Simulation summary

compound, space group, expt., functional, remark, result
(110) cubic Cr4AlLiS8 surface, "F-43m, cubic", -, r2SCAN, -, surface energy 0.86 J/m2
monoclinic Bi2O3, "C2/c, monoclinic", "Bi2O3 (P-421c): volume = 16.88 Å³/atom (diffraction); Bi2O3 (P21/c): formation enthalpy = -577 kJ/mol, or -1.196 eV/atom (298 K)", "the learned potential PET-MAD, at its own relaxed structure and not DFT's", -, "volume V after geometry optimisation with a machine-learned force field 18.03 A^3/atom; formation energy from a machine learning potential at its own optimized geometries -1.256 eV atom⁻¹; ML-potential decomposition energy (negative if stable, all structures relaxed with the same potential) 28 meV/atom"
(111) monoclinic ZrSc3O surface, "Cm, monoclinic", -, r2SCAN, -, surface energy 1.52 J/m2
(103) tetragonal AuAs2P surface, "I-42d, tetragonal", -, r2SCAN+rVV10, -, surface energy 0.50 J/m2
tetragonal SiTe2, "I-42d, tetragonal", -, r2SCAN+rVV10, -, enthalpy of formation -0.08 eV atom⁻¹
Fe6Be27B4, R-3m, -, r2SCAN, -, bulk modulus B0 160 GPa
monoclinic HfSr3O5, "P2/c, monoclinic", -, r2SCAN, -, magnetization M 0.00 μB/atom
cubic WCsN2, "Fd-3m, cubic", -, r2SCAN, -, density 6.88 g/cc; decomposition energy (negative if stable) 21 meV/atom; electronic density of states at the Fermi level N(EF) 0.37 per eV per atom
hexagonal Co9MnZrTm5Si2, "P63mc, hexagonal", -, r2SCAN, 4f moments left out, magnetization M 0.39 μB/atom
orthorhombic SnCa2S4, "Fdd2, orthorhombic", "SnCa2S4 (orthorhombic, Pnma): density = 2.9256 g/cm³ (calculated from X-ray cell)", r2SCAN+rVV10, -, density 3.34 g/cc; decomposition energy (negative if stable) 256 meV/atom; cohesive energy Ec 4.27 eV atom⁻¹
orthorhombic Al10Ge2O19, "Cmc21, orthorhombic", -, r2SCAN, -, enthalpy of formation -2.96 eV atom⁻¹
trigonal OsTaC, "P3, trigonal", -, PBEsol, -, modulus of rigidity (G) 176.5 GPa; Young's modulus 452 GPa
trigonal Bi3Sn2Sc, "P-3m1, trigonal", -, r2SCAN+rVV10, -, magnetization M 0.00 μB/atom
AuGaHfO3, P21/c, -, r2SCAN+rVV10, -, density 10.35 g/cc; decomposition energy (negative if stable) 58 meV/atom; cohesive energy Ec 6.17 eV atom⁻¹; electronic density of states at the Fermi level N(EF) 0.07 per eV per atom
tetragonal SnCo10Fe7Ge2, "I4/mmm, tetragonal", -, r2SCAN, -, modulus of rigidity (G) 102 GPa; Young's modulus 261 GPa
GaSnSe2, P3m1, -, rev-vdW-DF2, -, V/N 27.2 A^3/atom
monoclinic Bi2Ba2OSe4, "P21/m, monoclinic", -, r2SCAN, -, calculated minimum direct band gap 1.75 eV
tetragonal Fe3B2, "P4/mbm, tetragonal", -, r2SCAN, -, enthalpy of formation -0.25 eV atom⁻¹
orthorhombic Mo4Sr4O11, "Pba2, orthorhombic", -, r2SCAN, -, enthalpy of formation -2.25 eV atom⁻¹
CoGe, P63mc, -, "the learned potential PET-OMATPES, at its own relaxed structure and not DFT's", -, "volume V after geometry optimisation with a machine-learned force field 12.93 A^3/atom; formation energy from a machine learning potential at its own optimized geometries 0.030 eV atom⁻¹; ML-potential decomposition energy (negative if stable, all structures relaxed with the same potential) 135 meV/atom"
tetragonal MnLiO2, "I41/a, tetragonal", -, r2SCANh, -, magnetization M 0.00 μB/atom
monoclinic RuZnY2O6, "P21/c, monoclinic", -, r2SCAN, -, largest atomic magnetic moment 1.10 Bohr magnetons; magnetisation μ0M 0.00 T; ferromagnetic stabilization energy relative to the lowest competing magnetic order -22 meV per magnetic atom
tetragonal Ti2KF7, "I4/mmm, tetragonal", -, r2SCAN+U, -, V/N 12.7 A^3/atom
monoclinic RuNbSe4, "P2/m, monoclinic", -, r2SCAN+rVV10, -, V/N 21.1 A^3/atom
(110) cubic InTiPd2 surface, "Fm-3m, cubic", -, r2SCAN, -, surface energy 1.41 J/m2
FeScSb2O6, P21/c, -, r2SCAN+U+rVV10, -, V/N 12.2 A^3/atom
tetragonal Zr3B2, "P4/mbm, tetragonal", -, r2SCAN, -, V/N 15.2 A^3/atom
trigonal GaScN2, "P3m1, trigonal", -, r2SCAN, -, enthalpy of formation -1.23 eV atom⁻¹
triclinic Ga8Mg8NaK4Rb2NH2O2F48, "P1, triclinic", -, r2SCAN, -, magnetization M 0.00 μB/atom
hexagonal Fe7B3, "P63mc, hexagonal", -, PBEsol, -, magnetization M 1.19 μB/atom
(130) orthorhombic HfMg2Se4 surface, "Cmmm, orthorhombic", -, r2SCAN+rVV10, -, surface energy 0.69 J/m2
hexagonal MoHf3N6, "P-62m, hexagonal", -, r2SCAN, -, V/N 14.8 A^3/atom